thenardite-type Ag2SO4; HSE06+D3; cell length a 5.729 angstrom; cell parameter along the b axis 10.505 angstrom; lattice constant c 12.588 angstrom [experimental value: a = 5.82 Å (oF56, on the paper's own axes)]
Dy2O3 (Ia-3); PBE; cell length a 10.668 angstrom [experimental value: a = 10.65 Å (D5_3 (bixbyite type), diffraction)]
Zr2InC MAX phase (P63/mmc); optB88-vdW; cell length a 3.365 angstrom; lattice constant c 15.034 angstrom [experimental value: a = 3.34, c = 14.91 Å (MAX phase)]
rhombohedral S (R-3); LAK; cell length a 10.938 angstrom; lattice constant c 4.362 angstrom [experimental value: a = 10.766, c = 4.225 Å (183 K, diffraction)]
ScRh3 (Pm-3m); B3LYP; cell length a 3.940 angstrom [experimental value: a = 3.898 Å (ordered Cu3Au type)]
cooperite (PtS); r2SCAN+D4; cell length a 3.479 angstrom; lattice constant c 6.108 angstrom [experimental value: a = 3.47, c = 6.1 Å (cooperite)]
rocksalt ThC; r2SCAN+rVV10; cell length a 5.348 angstrom [experimental value: a = 5.338 Å (NaCl type)]
B2 TiFe; r2SCANh; cell length a 3.048 angstrom [experimental value: a = 2.978 Å (bcc, 298 K)]